First-principles data

Crystal  Space group  Case  Functional  Remark  Result  observed
wurtzite magnesium monoxide(11-20) surface  -  film thickness 8.3 Å  vdW-DF-C09  -  CBM depth below vacuum 2.28 eV  MgO (Fm-3m): electron affinity = 1 eV
rhombohedral Sb₂Se₂Te  R3m, No. 160  neutral antimony self-interstitial, 35-atom supercell, referenced to the pure elements  PBE+D3(BJ)  -  defect formation enthalpy ΔHf 2.56 eV  -
orthorhombic InAs (indium monoarsenide)  Imm2, No. 44  neutral indium-site vacancy, (110)-oriented, in-plane biaxial strain of +2.25%, supercell size 32 atoms  DFT-PBE  -  average outward displacement of the defect's nearest neighbors -0.289 Å; largest host-atom relaxation distance 0.339 Å  -
AuGe2  Fm-3m  (311) surface, 3.7 Å film  DFT (LDA)  -  electronic DOS in a window of about ±0.2 eV centered on the Fermi energy 0.571 states/eV per atom  -
Mg2CdZnO4  P4mm  (110) surface, 8.9 Å film  HSE06@PBE  -  IP 6.10 eV  -
PtCuAl4  I422  (100) surface, 6.1 Å film  DFT-PBEsol  -  surface energy per unit area 1.56 J/m2  -
orthorhombic TiTa(010) surface  Cmmm, No. 65  film thickness 11.5 Å  RPBE  -  electronic DOS in a window of about ±0.2 eV centered on the Fermi energy 1.792 states/eV per atom  -
orthorhombic Cu₂HgZn(110) surface  Pmmm, No. 47  film thickness 8.6 Å  DFT-PBE  -  electronic DOS in a window of about ±0.2 eV centered on the Fermi energy 0.342 states/eV per atom  -
trigonal ZrTe₂ (zirconium(IV) telluride)  P-3m1, No. 164  -  WC  doubtful: it includes the strain energy of another functional's geometry  formation enthalpy -0.90 eV atom⁻¹  formation enthalpy = -294.1 kJ/mol (powder, 298.15 K, fluorine combustion calorimetry)
monoclinic LaY₅Nb₂O₁₄  C2/m, No. 12  -  DFT (r2SCAN)  doubtful  electron effective mass 1.84 m_0  -
3R-molybdenum(IV) telluride  R3m, No. 160  two-dimensional crystal, 1L  rev-vdW-DF2  -  IP 5.10 eV  MoTe2 (P63/mmc): ionisation energy = 4.9 eV ((0001) face, photoemission)
AgAu2  Immm  (010) surface, 4.1 Å film  WC  doubtful: it includes the strain energy of another functional's geometry  surface energy per unit area 1.40 J/m2  -
orthorhombic Ti₃MoN₂(100) surface  Imm2, No. 44  film thickness 4.2 Å  PET-MAD-S 1.6 (machine-learned potential)  -  surface energy per unit area 2.08 J/m2  -
alpha-ZrSi  Pnma  (100) surface, 6.9 Å film  optB88-vdW  -  electronic DOS in a window of about ±0.2 eV centered on the Fermi energy 0.603 states/eV per atom  -
monoclinic TiGe₂O₆(001) surface  C2/c, No. 15  film thickness 10.5 Å  PET-OMat-S (machine-learned potential)  -  surface energy per unit area 1.15 J/m2  -
trigonal W₂Mo₂S₇Se  P3m1, No. 156  bromine at the selenium position, 1 out of 4  MACE-MPA-0+D3(BJ) (machine-learned potential)  -  substitutional energy 0.56 eV  -
orthorhombic Hf₂ZrMoO₈  Amm2, No. 38  neutral oxygen-site vacancy (site 3 of 6), periodic cell with 24 atoms  DFT-PBEsol  -  M_tot per cell 4 μ_B; largest single-site spin moment (m_max) 1.676 μ_B  -
tetragonal hafnium(IV) oxide(100) surface  -  film thickness 3.6 Å  DFT (r2SCAN)  doubtful: it includes the strain energy of another functional's geometry  surface energy per unit area 1.13 J/m2  -
Cu2GaInO4  P-3m1  neutral Ga vacancy, 32-atom cell, from the pure elements  DFT (LDA)  doubtful: it includes the strain energy of another functional's geometry  defect formation enthalpy ΔHf 6.66 eV  -
tetragonal Lu₂Pd₂In  P4/mbm, No. 127  -  DFT-PBEsol  -  volume per atom 20.3 Å3/atom  -
tetragonal GdYN₂  P4/mmm, No. 123  -  DFT (LDA)  -  total magnetic moment per atom 1.75 Bohr magnetons per atom  -
orthorhombic CoNiGe₂  Pmn2₁, No. 31  -  DFT-PBE  -  volume per atom 13.5 Å3/atom  -
trigonal In₃NAsSb  P3m1, No. 156  neutral indium-site vacancy (next to 1 As and 3 Sb), 24-atom supercell, referenced to the pure elements  DFT-PBE  -  defect formation enthalpy ΔHf 0.75 eV  -
4H-zinc monosulfide  -  -  DFT-PBE  -  formation enthalpy -0.82 eV atom⁻¹  ZnS (F-43m): formation enthalpy = -205.98 kJ/mol (298 K, more stable of two crystalline forms)